Calculated properties

AuCuIn2Bi4 (P3m1), +1% equibiaxial strain in (0001), other strain components zero
functional: LDA
DOS near EF (about ±0.2 eV): 0.506 states/eV per atom

Mg2CuInS4 (I-42m)
functional: LDA
remark: doubtful: it includes the strain energy of another functional's geometry
ΔHf: -1.03 eV/atom

Mg4PdHg2 (R-3m)
functional: LDA
DOS near EF (about ±0.2 eV): 0.307 states/eV per atom

neptunium trichloride (NpCl3) (P63/m)
functional: WC+SOC
maximum site-projected spin moment: 3.415 μB

TaWMo2Co12 (P-6m2), -1% biaxial strain parallel to (0001)
functional: r2SCAN
volume per atom: 11.3 Å³/atom

SrFe2Se6 (P-31m), at p = 0.5 GPa
functional: r2SCAN
remark: doubtful
volume per atom: 24.2 Å³/atom

BaCuPS4 (I-4)
functional: HSE06
ΔHf: -0.94 eV/atom

calcium manganite (CaMnO3) (Cmcm)
functional: PBEsol
ΔHf: -2.21 eV/atom
observed: CaMnO3 (Pnma): formation enthalpy -1238 kJ/mol (powder)

Hf3S5Te (P3m1), +1.2% biaxial strain in the (0001) plane
functional: r2SCAN+rVV10
DOS near EF (about ±0.2 eV): 0.190 states/eV per atom

C5H5Br5 (P21/c), at p = 4 GPa
functional: rVV10
volume per atom: 13.7 Å³/atom
observed: C5H5Br5 (P21/c) at ambient pressure: volume 16.50 Å³/atom (150 K, diffraction)

D022 niobium trialuminide (I4/mmm), +2% biaxial strain parallel to (110)
functional: HSE06
DOS near EF (about ±0.2 eV): 0.122 states/eV per atom
strain-induced change in total energy: 13.13 meV atom⁻¹
average in-plane normal stress (+ tensile, − compressive): 6.404 GPa

3C-aluminum nitride
functional: vdW-DF-cx
volume per atom: 10.6 Å³/atom
observed: AlN (P63mc): volume 10.43 Å³/atom (diffraction)

HfTiO4 (P-421m), +0.8% biaxial strain in the (001) plane
functional: HSE06
theoretical smallest direct gap: 4.073 eV

LaY5Sc2O12 (P1), at p = 9 GPa
functional: PBEsol
theoretical E_gap: 4.54 eV

tantalum digermanide (TaGe2) (Fddd)
functional: PET-OMAD-S (machine-learned potential)
volume per atom: 17.6 Å³/atom
observed: TaGe2 (P6222): volume 15.79 Å³/atom (diffraction)

LiTlTiF6 (P312), +1.5% biaxial strain parallel to (0001)
functional: PBEsol
volume per atom: 15.9 Å³/atom